DFT results

crystal	symmetry	case	method	remark	result	measured
ordered Hf₀.₂₅Ti₀.₇₅O₂	C222	neutral hafnium-on-titanium antisite (site 2 of 2), 36-atom cell	r2SCAN meta-GGA	-	theoretical widest gap near the Fermi level 2.705 eV; theoretical gap between filled and empty levels 2.705 eV	-
Cd₃Zn₄S₇	Cm	-	HSE06 hybrid DFT	-	theoretical widest gap near the Fermi level 2.618 eV; theoretical gap between filled and empty levels 2.618 eV	-
Ag₂InAlTe₄	I4̄	-	r2SCAN meta-GGA	-	theoretical widest gap near the Fermi level 1.074 eV; theoretical gap between filled and empty levels 1.074 eV	-
Ca₂SbAt	R3̄m	-	DFT-LDA	-	theoretical widest gap near the Fermi level 1.107 eV; theoretical gap between filled and empty levels 1.107 eV	-
rock-salt InN	Fm-3m	Ga substituting for In, 1 in 16	HSE06 hybrid DFT	-	theoretical widest gap near the Fermi level 1.004 eV; theoretical gap between filled and empty levels 1.004 eV	undoped InN (P63mc): band gap 0.7 eV (photoluminescence)
MgZn2S3	Cmc21	neutral O interstitial, 48-atom cell	HSE06 hybrid DFT	-	theoretical widest gap near the Fermi level 3.809 eV; theoretical gap between filled and empty levels 3.809 eV	-
LiZnPO₄	I4̄	-	DFT (PBEsol)	-	theoretical widest gap near the Fermi level 4.186 eV; theoretical gap between filled and empty levels 4.186 eV	-
Sr2AlNbO6	Fm-3m	-	DD-r²SCANH	-	theoretical widest gap near the Fermi level 5.484 eV; theoretical gap between filled and empty levels 5.484 eV	-
CuAlSe₂	P4₂/m	neutral selenium-site vacancy, 32-atom cell	HSE06 hybrid DFT	-	theoretical widest gap near the Fermi level 3.300 eV; theoretical gap between filled and empty levels 3.300 eV	undoped CuAlSe2 (chalcopyrite, I-42d): band gap 2.65 eV (110 K)
AcCd2BiO6	R3	Cl substituting for O (site 1 of 2), 1 in 18	HSE06 hybrid DFT	-	theoretical widest gap near the Fermi level 1.692 eV; theoretical gap between filled and empty levels 0.500 eV; net spin moment of the cell 1 μB; largest spin moment on one atom 0.216 μB	-
Ti₂VO₆	P4₂/mnm	-	HSE06 hybrid DFT	doubtful	theoretical widest gap near the Fermi level 2.230 eV	-
CsAlTe₂	I4/mcm	-	r²SCANh	-	theoretical widest gap near the Fermi level 2.871 eV; theoretical gap between filled and empty levels 2.871 eV	-
zircon-type ScVO₄	-	lanthanum substituting for vanadium, 12.5% La	HSE06 hybrid DFT	-	theoretical widest gap near the Fermi level 3.183 eV; theoretical gap between filled and empty levels 0.943 eV; net spin moment of the cell 0.000 μB; largest spin moment on one atom 0.000 μB	undoped ScVO4 (I41/amd): optical gap 3.49 eV (77 K, lowest band of the luminescence excitation spectrum)
MgCd₆ZnSe₈	P4̄2m	sulfur substituting for selenium (next to 3 Cd and 1 Mg), 1 in 16	rev-vdW-DF2	-	theoretical widest gap near the Fermi level 0.753 eV; theoretical gap between filled and empty levels 0.753 eV	-
NiTeO₄	P2₁/c	-	PBE0-1/3	-	theoretical widest gap near the Fermi level 4.529 eV; theoretical gap between filled and empty levels 4.529 eV; largest spin moment on one atom 1.789 μB	-
Mg₂ZnN₂	C2/m	neutral magnesium-on-zinc antisite, 40-atom cell	r2SCAN meta-GGA	-	theoretical widest gap near the Fermi level 1.035 eV; theoretical gap between filled and empty levels 1.035 eV	-
In₄AlP₂As₃	P1	neutral phosphorus-on-indium antisite (site 3 of 4), 30-atom cell	HSE06 hybrid DFT	-	theoretical widest gap near the Fermi level 0.571 eV; theoretical gap between filled and empty levels 0.571 eV	-
cubic BaSnO₃	Pm3̄m	gadolinium substituting for barium, 12.5% Gd	HSE06 hybrid DFT	-	theoretical widest gap near the Fermi level 2.600 eV; theoretical gap between filled and empty levels 0.000 eV	undoped BaSnO3 (perovskite, Pm-3m): band gap 3.1 eV
β-Si₃N₄	-	silver substituting for silicon, 1 in 18	DFT (PBEsol)	-	theoretical widest gap near the Fermi level 3.455 eV; theoretical gap between filled and empty levels 0.000 eV	undoped Si3N4 (amorphous): band gap 5.0 eV (approximate value)
Al7NAs6	R3	neutral Al vacancy (site 3 of 3), 42-atom cell	HSE06 hybrid DFT	doubtful: the step to a band edge, which was taken from another method's bands, may not hold here	theoretical widest gap near the Fermi level 0.491 eV	-
K2NiF4-type Sr₂TiO₄	-	molybdenum substituting for titanium, 1 in 5	HSE06 hybrid DFT	-	theoretical widest gap near the Fermi level 1.894 eV; theoretical gap between filled and empty levels 1.029 eV; net spin moment of the cell 1.999 μB	undoped Sr2TiO4 (I4/mmm): band gap 3.52 eV (powder, 295 K, diffuse reflectance)
Na₂AgTlF₆	R3	-	DD-RSH-CAM	doubtful	theoretical widest gap near the Fermi level 5.851 eV	-
β-As₂Te₃	-	-	HSE12s	-	theoretical widest gap near the Fermi level 0.468 eV; theoretical gap between filled and empty levels 0.468 eV	As2Te3 (amorphous): optical gap 0.83 eV (298 K, from (αħω)^1/2 extrapolation)
ScSeS	P1̄	neutral selenium-site vacancy, 36-atom cell	GW (G0W0@r²SCAN)	-	theoretical widest gap near the Fermi level 2.067 eV; theoretical gap between filled and empty levels 2.067 eV	-